AuCdCsS2 in Cmme (structure from r2SCAN with the rVV10 vdW correction) was studied in evGW0, where its computed bandgap energy equals 3.8 eV. Experiment gives AuCdCsS2 (orthorhombic) a band gap of 3.06 eV.
Within revPBE, layered perovskite neodymium dititanate is found to have an E_form of -3.1 eV atom⁻¹.
Within GGA-PBEsol, delta-erbium(III) sulfide is found to have an E_form of -2.1 eV atom⁻¹.
Within r²SCAN, cubic diamond (carbon) is found to have a cell volume per atom of 6 A^3/atom. Experiment gives it a volume of 5.67 Å³/atom (323 K, diffraction).
CaTaO2N (calcium tantalum oxynitride) in Pmc2_1 was studied in GGA-PBEsol, where its E_form equals -2.5 eV atom⁻¹.
Within rev-vdW-DF2, Ga5Ba4LiSe12 in P-42_1c is found to have an E_form of -1.2 eV atom⁻¹.
Ti2GeC MAX phase in P63/mmc was studied in SCAN, where its elastic constant C33 equals 318 GPa, its elastic constant C44 equals 129 GPa and its elastic constant C66 equals 114 GPa.
IrAs3 in Im-3 was studied in r²SCAN, where its computed minimum direct band gap equals 0.39 eV.
Within revPBE+D3, A15 vanadium-gallium in Pm-3n is found to have a unit cell dimension a of 4.683 angstrom. As measured, it has a = 4.816 Å (A15).
O'3-sodium nickel oxide in C2/m was studied in HSEsol, where its computed minimum direct band gap equals 2.50 eV.
Within revTPSS, wurtzite cadmium sulfide in P6_3mc is found to have an E_form of -0.6 eV atom⁻¹. When it is measured, the formation enthalpy is -34.5 kcal/mol, or -0.748 eV/atom (α, wurtzite, 298 K).
Within vdW-DF3-opt2, BaB6 (barium hexaboride) in Pm-3m is found to have a bulk modulus B_0 of 151 GPa.
tetragonal scheelite bismuth vanadate in I4_1/a was studied in PBE+D3, where its static k value equals 56. When BiVO4 (C2/c) is measured, the static permittivity is 68 (polycrystal, microwave measurement at 5 GHz).
Within PBE0, high-temperature Ru2Ge3 is found to have a cell volume per atom of 15 A^3/atom. Measurements on it find a volume of 14.76 Å³/atom (diffraction).
bismuthinite (bismuth sulfide) was studied in LDA (remark: of the electrons alone, at long wavelengths), where its RI equals 4.06 and its Δn equals 0.394.
Within GGA-PBEsol, NiSc in Pm-3m is found to have a cell volume per atom of 15 A^3/atom. In the lab, it shows a volume of 15.94 Å³/atom (diffraction).